Calculated properties

## ZrTiO4 (space group I-4m2)
DFT (PBEsol) results
volume: 13 Å³ per atom

## Zn2SSe (space group P-4m2), +1.5% (001) biaxial strain, out-of-plane dimension fixed
DFT (PBE) results
calculated smallest direct gap: 1.377 eV

## LiBaGaF6 (space group P312)
DFT (PBE) results
shear modulus (Hill average): 22.01 GPa
Young's modulus (Hill average): 57.53 GPa
elastic constant C11: 77.49 GPa
elastic constant C12: 32.57 GPa
elastic constant C13: 36.19 GPa

## scheelite-type NaTcO4
DFT-LDA results
formation energy: -2.1 eV per atom

## IrPdSi2 (space group Pmn21), under biaxial strain of +3% in the (001) plane
DFT (r2SCAN) results
longest distance from Ir to its first shell of neighbours: 2.966 Å
strain normal to the (001) plane: -2.482 %

## SnSe2, sheet
DFT (r2SCAN) results
calculated band gap: 1.1 eV

## Heusler Ni2ZnGe, P = 1.5 GPa
PET-OMat-S (machine-learned potential) results
lowest optical phonon at the zone centre (negative if imaginary): 145.6 cm⁻¹

## Sn4S3SeTe4 (space group P3m1)
DFT (PBE) results
remark: doubtful: it includes the strain energy of another functional's geometry
formation energy: -0.1 eV per atom

## alpha2-Ti3Ga, [11-20] axis strained uniaxially by -0.75%
PET-MAD-S 1.6+D3(BJ) (machine-learned potential) results
energy relative to the unstrained cell: 0.358 meV/atom
uniaxial stress, positive in tension: -0.989 GPa

## B1 NdS
DFT (r2SCAN) results
density of states within about 0.2 eV of the Fermi level: 1.353 states/eV per atom
mean Fermi velocity: 2.002 10⁵ m/s
spin polarisation near the Fermi level: 77.53 %
largest spin moment on one atom: 2.996 μB

## Cu2Sc2S3Se (space group C2), P = 0.5 GPa
DFT (PBEsol) results
volume: 21 Å³ per atom

## ScInGa2O6 (space group R3)
DFT (PBEsol) results
static dielectric constant: 16

## HfZrTi2Se8 (space group Pmm2), sheared by +3.6% between the [100] and [010] axes
PBE+D3(BJ) results
energy relative to the unstrained cell: 2.832 meV/atom
shear stress: 1.049 GPa

## BiMn2SbO6 (space group R3), under biaxial strain of +2.25% in the (0001) plane
PET-OMat-S (machine-learned potential) results
energy relative to the unstrained cell: 9.119 meV/atom
mean in-plane stress, positive in tension: 4.715 GPa

## AlGe2TaO6 (space group Fm-3m), P = 2.5 GPa
DFT-LDA results
calculated smallest direct gap: 1.986 eV

## MgCuVF6 (space group P-31c)
DFT (r2SCAN) results
magnetic moment: 0.2 μB per atom

## WMoO4 (space group P-6m2)
GW (G0W0@PBE) results
calculated band gap: 1.0 eV

## Pb6C5 (space group C2/m)
MS2 results
remark: doubtful: it includes the strain energy of another functional's geometry
formation energy: 1.6 eV per atom

## CuInSe2 (space group P-4m2), under biaxial strain of +1% in the (001) plane
PET-OMat-S (machine-learned potential) results
energy relative to the unstrained cell: 0.947 meV/atom
mean in-plane stress, positive in tension: 0.591 GPa

## Co2PdSi6 (space group P-3m1)
DFT (PBEsol) results
density of states within about 0.2 eV of the Fermi level: 0.248 states/eV per atom

## Sn2CGe (space group R3m)
PET-OMat-S (machine-learned potential) results
shear modulus (Hill average): 30.09 GPa
Young's modulus (Hill average): 77.75 GPa
elastic constant C11: 95.62 GPa
elastic constant C12: 38.90 GPa
elastic constant C13: 41.91 GPa
elastic constant C33: 130.4 GPa

## BaSrTi2O6 (space group Fm-3m)
RPBE results
calculated smallest direct gap: 1.730 eV
lab value: BaSrTi2O6 (alloy, Pm-3m): smallest direct gap = 3.96 eV (film, optical transmittance)

## Sr2Zr2OSe5 (space group Amm2)
HSE06@PBE results
calculated smallest direct gap: 1.206 eV

## LiBeBi (space group P63/mmc)
DFT (PBE) results
bulk modulus: 34 GPa